DFT results

| Formula | Symmetry | System | Method | Result | lab value |
|---|---|---|---|---|---|
| silica | I-42d | uniaxial strain ε = +3% along [110] | r2SCAN | lattice constant a 5.037 Å; lattice constant c 7.271 Å; density 2.164 g/cm³; mean distance to the nearest neighbour 1.612 Å; shortest distance from Si to its first shell of neighbours 1.612 Å; longest distance from Si to its first shell of neighbours 1.612 Å | unstrained SiO2 (amorphous, fused quartz): density 2200 kg/m³ (298 K); unstrained SiO2 (β-cristobalite, I-42d): a = 5.07, c = 7.17 Å |
| AlIn2Sc2N5 | R-3m | - | r2SCAN | lattice constant a 3.178 Å; lattice constant c 38.60 Å; density 6.147 g/cm³; mean distance to the nearest neighbour 2.223 Å | - |
| NiPtIr2 | I-4m2 | under biaxial strain of -0.75% in the (001) plane | r2SCAN | lattice constant a 3.758 Å; lattice constant c 7.638 Å; density 19.65 g/cm³; mean distance to the nearest neighbour 2.657 Å; shortest distance from Ni to its first shell of neighbours 2.657 Å; longest distance from Ni to its first shell of neighbours 2.679 Å | - |
| KNaO | P4/nmm | - | HSE06 | lattice constant a 3.989 Å; lattice constant c 6.220 Å; density 2.620 g/cm³; mean distance to the nearest neighbour 2.471 Å | a = 4.002, c = 6.214 Å (powder and single-crystal diffraction) |
| RhMgSb | F-43m | - | r2SCAN | lattice constant a 6.202 Å; density 6.933 g/cm³; mean distance to the nearest neighbour 2.685 Å | - |
| TaMo8 | I4/mmm | at 3 GPa | r2SCAN | lattice constant a 9.463 Å; lattice constant c 3.154 Å; density 11.15 g/cm³; mean distance to the nearest neighbour 2.708 Å; shortest distance from Ta to its first shell of neighbours 2.756 Å; longest distance from Ta to its first shell of neighbours 2.756 Å | - |
| zircon-type lanthanum vanadate | - | - | r2SCAN | lattice constant a 7.462 Å; lattice constant c 6.549 Å; density 4.623 g/cm³; mean distance to the nearest neighbour 1.841 Å; mean distance from La to its 8 nearest neighbours 2.511 Å | a = 7.457, c = 6.548 Å (powder) |
| 3R-MoSSe | R3m | - | r2SCAN+D3(BJ) | lattice constant a 3.237 Å; lattice constant c 18.91 Å; density 6.006 g/cm³; mean distance to the nearest neighbour 2.445 Å; shortest distance from Se to its first shell of neighbours 2.521 Å; longest distance from Se to its first shell of neighbours 2.521 Å | - |